r2SCAN-L gives tetragonal Pd5InAs [P4/mmm] a volume per atom of 16.6 Å³ per atom.
HSE06 predicts that InGa3NAs3 [Amm2] has a volume per atom of 21.0 Å³ per atom.
rev-vdW-DF2 gives rhombohedral indium(II) telluride [R-3m] a volume per atom of 36.5 Å³ per atom. In experiments on InTe (Fm-3m), the volume is 29.22 Å³/atom (diffraction).
BEEF-vdW predicts that rhombohedral Te2P2S [R-3m] has a volume per atom of 24.4 Å³ per atom.
PET-OMAD-S (machine-learned potential) gives trigonal ordered Sn0.5Ge0.25Si0.25 [P3m1] a volume per atom of 27.5 Å³ per atom.
HISS predicts that In5P2As2Sb [R3m] has a volume per atom of 27.9 Å³ per atom.
PET-MAD-S 1.6+D3(BJ) (machine-learned potential) gives MgZnSi2Sb3P [P1] (+0.8% uniaxial strain along [001]) a volume per atom of 25.9 Å³ per atom.
GGA-PBEsol predicts that monoclinic Pb2Cd4Se3STe2 [C2] has a volume per atom of 32.7 Å³ per atom.
PET-OMat-S (machine-learned potential) predicts that W3Zn [Pm-3n] has a volume per atom of 15.6 Å³ per atom.
HISS gives hexagonal InZnZr [P63/mmc] a volume per atom of 19.4 Å³ per atom.
TM predicts that HfNiZn2 [F-43m] has a volume per atom of 14.1 Å³ per atom.
r²SCAN predicts that SbGa3Se4TeS [Cm] has a volume per atom of 28.3 Å³ per atom.
PET-OMat-S+D3(BJ) (machine-learned potential) predicts that orthorhombic HfAg2BaSe4 [I222] has a volume per atom of 27.4 Å³ per atom.
GGA-PBEsol gives tetragonal VZrTi2Ge2 [P-4m2] a volume per atom of 16.3 Å³ per atom.
PET-OMat-S (machine-learned potential) gives monoclinic GaHg2CuTe2S2 [C2] a volume per atom of 27.3 Å³ per atom.
GGA-PBEsol predicts that orthorhombic AlGaBiAs3 [C2221] has a volume per atom of 26.5 Å³ per atom.